Computed values

stannite Cu₂HgSnS₄
functional: r²SCAN
lattice constant a: 5.588 Å
lattice constant c: 10.93 Å
density: 5.593 g/cm³
mean distance to the nearest neighbour: 2.357 Å
mean distance from Cu to its 4 nearest neighbours: 2.307 Å
experiment: a = 5.58, c = 10.86 Å (single crystal, 296 K, single-crystal XRD), density = 5.66 g/cm³ (tetragonal, from X-ray cell)

monoclinic Nb₂TaMo (space group C2/m)
functional: rVV10
volume: 18.0 Å³ per atom

tetragonal GdOBr (space group P4/nmm)
functional: GGA-PBEsol
calculated band gap: 1.38 eV

orthorhombic MgIn₂O₄ (space group Cmcm)
functional: SG4
calculated smallest direct gap: 1.453 eV

L12 Pt₃Pb
functional: LDA
density of states within about 0.2 eV of the Fermi level: 0.294 states/eV per atom
mean Fermi velocity: 3.044 10⁵ m/s

monoclinic NaICl₂ (space group C2/c), (001)-plane biaxial strain: -1%
functional: PBE0
remark: without LO-TO splitting
highest zone-center phonon: 273 cm⁻¹

tetragonal MgSn₈ (space group I4/mmm)
functional: HSE
remark: without LO-TO splitting
highest zone-center phonon: 162 cm⁻¹

Ta5V (space group P-3m1)
functional: SevenNet-0 (machine-learned potential)
elastic constant C44: 18.12 GPa
Poisson's ratio (Hill average): 0.455
longitudinal speed of sound in a polycrystal: 3.703 km/s
transverse speed of sound in a polycrystal: 1.068 km/s
elastic Debye temperature: 139.5 K

CsK2InCl6 (space group R3)
functional: HSE
lattice constant a: 7.748 Å
lattice constant c: 20.35 Å
density: 2.536 g/cm³
mean distance to the nearest neighbour: 2.741 Å

CaGaH5 (space group F-43m)
functional: r²SCAN
volume: 9.8 Å³ per atom

VReS3Te (space group P3m1)
functional: HSE06+D3(BJ)
remark: doubtful: a missing or small moment may come from starting with too little spin, or none; without LO-TO splitting
highest zone-center phonon: 468 cm⁻¹

tetragonal CaYSb (space group P4/nmm)
functional: PET-OMat-S (machine-learned potential)
formation energy: -0.80 eV per atom